## lanthanum cadmium germanide La2CdGe (space group No. 38)
PET-OMAD-S (machine-learned potential) results
volume: 28.3 Å³ per atom

## palladium silicide PdSi (space group No. 221), under an applied pressure of 1.5 GPa
PBEsol results
volume: 13.7 Å³ per atom
measured: PdSi (Pnma) at ambient pressure: volume 14.65 Å³/atom (diffraction)